DFT results

ScGaN2 (R-3m), at 8 GPa / DFT (PBEsol) / hole mass (harmonic mean over directions): 0.649 m_e
rock-salt BaTe, +2% biaxial strain in the (110) plane, other dimensions held / DFT-LDA / hole mass (harmonic mean over directions): 0.365 m_e / energy relative to the unstrained cell: 7.745 meV/atom / mean in-plane stress, positive in tension: 1.498 GPa
CdTe, -0.5% biaxial strain in the (110) plane / DFT (PBE) / hole mass (harmonic mean over directions): 0.155 m_e [experiment: unstrained CdTe (F-43m): hole mass = 0.72 m_e]
rock-salt SrS (Fm-3m) / revTPSS / hole mass (harmonic mean over directions): 0.533 m_e
zinc-blende SiC / DFT (PBEsol) / hole mass (harmonic mean over directions): 0.492 m_e / shear modulus (Hill average): 187.1 GPa / Young's modulus (Hill average): 438.1 GPa / elastic constant C11: 390.0 GPa / elastic constant C12: 137.5 GPa [experiment: hole mass = 0.45 m_e (3C), shear modulus = 192 GPa (zinc blende (3C, beta), quoted earlier experiment), Young's modulus = 410 GPa (3C, polycrystal), C11 = 390 GPa (cubic), C12 = 142 GPa (cubic)]
InP / RPBE / hole mass (harmonic mean over directions): 0.091 m_e [experiment: hole mass = 0.64 m_e]
TlCl (#225) / DFT (PBEsol) / hole mass (harmonic mean over directions): 0.411 m_e [experiment: TlCl (CsCl structure, Pm-3m): hole mass = 0.98 m_e (along perpendicular, polaron mass, X point)]
rock-salt BaS (#225) / r2SCAN+D3(BJ) / hole mass (harmonic mean over directions): 0.589 m_e
KYS₂ (#166) / rVV10 / hole mass (harmonic mean over directions): 0.559 m_e
TiSi3C4 (P-4m2), -2% biaxial strain in the (001) plane / DFT (PBE) / hole mass (harmonic mean over directions): 0.635 m_e / energy relative to the unstrained cell: 10.81 meV/atom / mean in-plane stress, positive in tension: -7.640 GPa
hexagonal Na₃Sb / DFT (PBE) / hole mass (harmonic mean over directions): 0.165 m_e
AlAs, -2.4% uniaxial strain along [110] / DFT (PBEsol) / hole mass (harmonic mean over directions): 0.240 m_e / energy relative to the unstrained cell: 4.509 meV/atom / uniaxial stress, positive in tension: -2.644 GPa
β-cristobalite SiO₂ (#122), +2% biaxial strain in the (001) plane, other dimensions held / rSCAN / hole mass (harmonic mean over directions): 2.662 m_e / energy relative to the unstrained cell: 0.273 meV/atom / mean in-plane stress, positive in tension: 0.891 GPa
rock-salt LiCl (#225) / DFT (PBEsol) (remark: doubtful) / hole mass (harmonic mean over directions): 1.114 m_e
wurtzite BN, +0.75% shear strain between [11-20] and [0001] / SCAN / hole mass (harmonic mean over directions): 0.662 m_e / energy relative to the unstrained cell: 0.331 meV/atom / shear stress: 2.679 GPa
tetragonal PbTiO₃, +2% biaxial strain in the (001) plane / vdW-DF2 / hole mass (harmonic mean over directions): 0.518 m_e
antifluorite Li₂Se (#225) / DFT (PBE) / hole mass (harmonic mean over directions): 0.586 m_e
Sc₂GaN₃ (#71) / vdW-DF-cx / hole mass (harmonic mean over directions): 0.442 m_e
Ga₂AlSb₃ (#119) / GLLB-SC / hole mass (harmonic mean over directions): 0.102 m_e
NaTlS₂ (#166) / DFT (PBEsol) / hole mass (harmonic mean over directions): 0.749 m_e
YInN₂ (#166) / DFT (r2SCAN) / hole mass (harmonic mean over directions): 0.446 m_e
InAlP₂ (#115), +0.8% biaxial strain in the (100) plane / DFT (PBE) / hole mass (harmonic mean over directions): 0.253 m_e
ZnSe, +2.25% biaxial strain in the (001) plane, other dimensions held / PW91 / hole mass (harmonic mean over directions): 0.196 m_e / energy relative to the unstrained cell: 8.428 meV/atom / mean in-plane stress, positive in tension: 2.575 GPa [experiment: unstrained ZnSe (zincblende, F-43m): hole mass = 0.6 m_e (300 K)]
CsAu (#221), +2.4% biaxial strain in the (110) plane / WC / hole mass (harmonic mean over directions): 0.128 m_e